| Compound | Symmetry | Theory | Remark | Volume per atom [A^3/atom] | lab value |
|---|---|---|---|---|---|
| AlInGa4As6 | Cm | r²SCAN | - | 23.7 | - |
| LiGe2N3 | Cmc21, no. 36 | PET-OMat-S (machine-learned potential) | - | 11.4 | - |
| CrNi3 | I4/mmm, no. 139 | GGA-PBEsol | not the ground state | 10.5 | - |
| In3P2As | P3m1, no. 156 | GGA-PBE | - | 27.3 | - |
| InSi2NbO8 | I-4m2, no. 119 | GGA-PBEsol | - | 10.6 | - |
| NaBiS2 | I41/amd, no. 141 | r²SCAN | - | 23.3 | - |
| orthorhombic perovskite SrZrO3 | Pnma, no. 62 | GGA-PBE | - | 14.2 | volume 13.79 Å³/atom (diffraction) |
| IrPd2NiGe2 | P4/nmm | PET-OMat-S (machine-learned potential) | - | 15.0 | - |
| tetradymite (Bi2Te2S) | R-3m, no. 166 | LDA | - | 30.2 | volume 32.29 Å³/atom (diffraction) |
| Co3Ni3Sn4TeS3 | Cm, no. 8 | r²SCAN | - | 16.5 | - |
| ZrO2 | P42/nmc | PET-OMAD-S (machine-learned potential) | - | 11.1 | volume 11.16 Å³/atom (diffraction) |
| CaI2 | Pnnm, no. 58 | GGA-PBEsol | - | 39.9 | - |
| ordered YAl1.5In1.5N4 | R-3m, no. 166 | PW91 | - | 11.9 | - |
| Mg2CdZn3S3Se3 | P31m | GGA-PBE | - | 23.8 | - |
| CaSbAsO6 | P312, no. 149 | MACE-MPA-0+D3(BJ) (machine-learned potential) | - | 12.6 | - |
| Pb2SnHfO6 | P4mm, no. 99 | GGA-PBE | - | 14.3 | - |